With MACE-MPA-0+D3(BJ) (machine-learned potential), we obtain for HfNI (P4/nmm) (on the lattice of ThNI) a lowest optical phonon at the zone centre (negative if imaginary) of -68.04 cm⁻¹.
Calculations on BaHSI (P6₃mc, hexagonal) with PBEsol yield a static permittivity of 6.9.
Calculations on Cs₂PbMnBr₆ (P3̄m1, trigonal) with PBEsol yield an elastic constant C44 of 2.18 GPa, a largest spin moment on one atom of 4.477 μB, a Poisson's ratio (Hill average) of 0.294, a longitudinal speed of sound in a polycrystal of 1.864 km/s, a transverse speed of sound in a polycrystal of 1.008 km/s and an elastic Debye temperature of 101.0 K.
Calculations on LaYPdZn (Amm2, orthorhombic) with HSE06 yield an energy of formation of -0.63 eV per atom.
With PBEsol, we obtain for KLi2F3 (Immm) a hole mass (harmonic mean over directions) of 2.312 m_e, a shear modulus (Hill average) of 27.49 GPa, a Young's modulus (Hill average) of 69.94 GPa, a Poisson's ratio (Hill average) of 0.272 and a longitudinal speed of sound in a polycrystal of 5.749 km/s.
Calculations on ordered Ga₁.₅Al₀.₅PN (Pmm2, orthorhombic) with PET-OMat-S (machine-learned potential) yield a longitudinal speed of sound in a polycrystal of 6.833 km/s, a transverse speed of sound in a polycrystal of 4.035 km/s and an elastic Debye temperature of 531.2 K.
With PBEsol, we obtain for KYIn₂Cl₆ (R3, rhombohedral) an elastic constant C33 of 12.11 GPa, an elastic constant C44 of 5.88 GPa, a Poisson's ratio (Hill average) of 0.384, a longitudinal speed of sound in a polycrystal of 2.554 km/s, a transverse speed of sound in a polycrystal of 1.108 km/s and an elastic Debye temperature of 117.3 K.
With HSE06, we obtain for Ag₂HgSiSSe₃ (Cm, monoclinic) (remark: without LO-TO splitting) a top optical phonon of 488 cm⁻¹.
With SCAN+rVV10, we obtain for YBr₃ (C2/m, monoclinic) a volume of 34.4 Å³ per atom.
With HISS, we obtain for Au₃NbSe₂STe (Cm, monoclinic) a mean electron mass of 0.33 electron masses.
With r2SCAN+rVV10, we obtain for TiVSn₂O₈ (Immm, orthorhombic) a largest spin moment on one atom of 1.000 μB.
Calculations on Na₃TaS₄ (P4̄3m, cubic) with PBEsol (remark: doubtful) yield a mean electron mass of 2.24 electron masses.
Calculations on Na2YBiO4 (P2/m) with OFR2 yield a volume of 14.2 Å³ per atom.
Calculations on Ca₂Li₃Ga (Cm, monoclinic) with BEEF-vdW yield a volume of 25.0 Å³ per atom.
With PBEsol, we obtain for NaF (P63/mmc) a volume of 15.0 Å³ per atom. In the lab, NaF (Fm-3m) shows a volume of 12.44 Å³/atom (303 K, diffraction).
With r2SCAN, we obtain for BeMgCd2Te4 (P-42m) a hole mass (harmonic mean over directions) of 0.341 m_e, a highest zone-centre vibration of the computed cell of 388.3 cm⁻¹ and an energy of mixing from BeCd3Te4 and BeMg3Te4 in the P-43m structure of -0.100 meV/atom.
Calculations on HfNi₂Si₂ (I4/mmm, tetragonal) with r2SCAN yield a density of states within about 0.2 eV of the Fermi level of 0.494 states/eV per atom.
With TASK, we obtain for Bi₂InO₄F (C2/m, monoclinic) a mean electron mass of 0.51 electron masses.
Calculations on LiHfNO (P6̄m2, hexagonal) with PBEsol (remark: doubtful: two programs disagree under PBEsol) yield a mean lattice thermal conductivity at 300 K of 36.59 W/(m K), a lattice thermal conductivity across the c axis at 300 K of 29.92 W/(m K) and a mean lattice thermal conductivity at 300 K with a single isotope of each element of 37.01 W/(m K).
With PET-MAD-S 1.6 (machine-learned potential), we obtain for Pt₆CdAg₃ (Pm, monoclinic) a volume of 16.1 Å³ per atom.
Calculations on Fr₂TlScCl₆ (Fm3̄m, cubic) with AK13 yield a calculated band gap of 4.06 eV.
Calculations on kesterite Cu2ZnGeS4 (I-4) (+2% biaxial strain in the (100) plane) with PBEsol (remark: without LO-TO splitting) yield a top optical phonon of 354 cm⁻¹.
Calculations on Mg₂AgSb (Fm3̄m, cubic) with HSEsol yield a calculated band gap of 0.00 eV.
Calculations on BiSbSeTe2 (P2/m) (+1.5% uniaxial strain along [010]) with r2SCAN+D3(BJ) yield a longest distance from Bi to its first shell of neighbours of 3.067 Å and a mean transverse strain of -0.483 %.
With AM05, we obtain for AuPbSb (F4̄3m, cubic) (remark: doubtful) a density of states within about 0.4 eV of the Fermi level of 0.314 states/eV per atom.
Calculations on Cr3Al (Fm-3m) with PBEsol (remark: doubtful) yield a density of states within about 0.2 eV of the Fermi level of 0.531 states/eV per atom, a mean Fermi velocity of 1.819 10⁵ m/s, a spin polarisation near the Fermi level of -18.02 % and a largest spin moment on one atom of 1.909 μB.
Calculations on MnRh (Pmma, orthorhombic) with r2SCAN (remark: not the ground state; doubtful) yield an energy of formation of 0.16 eV per atom.
Calculations on ordered MoAs₀.₅P₀.₅ (Imm2, orthorhombic) with PBEsol yield a lowest optical phonon at the zone centre (negative if imaginary) of 132.4 cm⁻¹, an electron-phonon coupling constant λ of 0.477 and an electrons' mean free path at 300 K of 4.067 nm.
With PET-OMAD-S (machine-learned potential), we obtain for InAl₂P₂As (Cm, monoclinic) an elastic Debye temperature of 358.6 K.
With SOGGA, we obtain for LiC₂N₃ (Cmcm, orthorhombic) (remark: doubtful) a hole mass (harmonic mean over directions) of 2.494 m_e.
With PBEsol, we obtain for KHI2 (R-3m) a volume of 45.0 Å³ per atom.
With PBEsol, we obtain for ZrNi₆Al (P4/mmm, tetragonal) (-3% biaxial strain in the (110) plane) a lowest optical phonon at the zone centre (negative if imaginary) of 141.8 cm⁻¹.